First-principles data

Calculations on L12 Fe3Ge with mBEEF yield a volume of 12.0 Å³/atom. In experiments on Fe3Ge (P63/mmc), the volume is 12.21 Å³/atom (diffraction).
Calculations on SrB2PtO6 (R-3) (+3% biaxial strain in the (11-20) plane) with GGA-PBEsol (remark: without LO-TO splitting) yield a top optical phonon of 1253 cm-1.
Calculations on GaAlPdRu (No. 47) with PET-OMAD-S (machine-learned potential) yield a shear modulus (Hill average) of 86.08 GPa, a Young's modulus (Hill average) of 223.4 GPa, a Poisson's ratio (Hill average) of 0.298, a longitudinal speed of sound in a polycrystal of 5.656 km/s, a transverse speed of sound in a polycrystal of 3.036 km/s and an elastic Debye temperature of 423.7 K.
Calculations on ScGe2NbO8 (No. 119) with DD-RSH-CAM yield a calculated smallest direct gap of 6.323 eV.
With HSE, we obtain for Sc3Li2Zn (P4/mmm) a density of states within about 0.2 eV of the Fermi level of 0.750 states/eV per atom, a shear modulus (Hill average) of 27.84 GPa, a Young's modulus (Hill average) of 69.50 GPa, an elastic constant C11 of 79.55 GPa, an elastic constant C12 of 33.47 GPa and an elastic constant C13 of 34.21 GPa.
Calculations on GaCo2La (No. 166) with GGA-PBEsol yield a density of states within about 0.2 eV of the Fermi level of 1.071 states/eV per atom, a mean Fermi velocity of 2.520 10⁵ m/s, a spin polarisation near the Fermi level of -32.51 %, a shear modulus (Hill average) of 41.59 GPa, a Young's modulus (Hill average) of 108.7 GPa and an elastic constant C11 of 197.1 GPa.
Calculations on ZrIn2F6 (No. 12) (-2% uniaxial strain along [100]) with GGA-PBEsol yield a volume of 18.8 Å³/atom.
With r²SCAN, we obtain for AlLiS2 (No. 122) a static permittivity of 6.4.
With HISS, we obtain for Ga3NiCu2Zr3 (No. 189) a calculated band gap of 0.00 eV.
Calculations on As4Se3 (No. 166) (at 1.5 GPa) with DFT-LDA yield a volume of 20.7 Å³/atom.
Calculations on AlGaPAs (No. 160) (-3% uniaxial strain along [0001], other dimensions held) with GGA-PBEsol yield a lowest optical phonon at the zone centre (negative if imaginary) of 66.02 cm⁻¹.
With GGA-PBEsol, we obtain for Ni6Te3Se (No. 146) (on the lattice of Pd6Te3Se) a density of states within about 0.2 eV of the Fermi level of 0.523 states/eV per atom.
With r²SCAN, we obtain for ZnMg3O4 (No. 156) (+1.5% biaxial strain in the (0001) plane) an energy relative to the unstrained cell of 3.870 meV/atom and a mean in-plane stress, positive in tension of 3.635 GPa.
Calculations on Ga2Ni3Mn (No. 164) (+0.75% biaxial strain in the (0001) plane) with GGA-PBEsol yield a lowest optical phonon at the zone centre (negative if imaginary) of 95.18 cm⁻¹.
Calculations on In2BP3 (No. 119) (-1.2% biaxial strain in the (001) plane) with PET-OMAD-S (machine-learned potential) yield an energy relative to the unstrained cell of 2.348 meV/atom and a mean in-plane stress, positive in tension of -1.590 GPa.
Calculations on W4La2SiGe3C2 (No. 107) (+1.6% uniaxial strain along [110], other dimensions held) with r²SCAN (remark: without LO-TO splitting) yield a top optical phonon of 729 cm-1.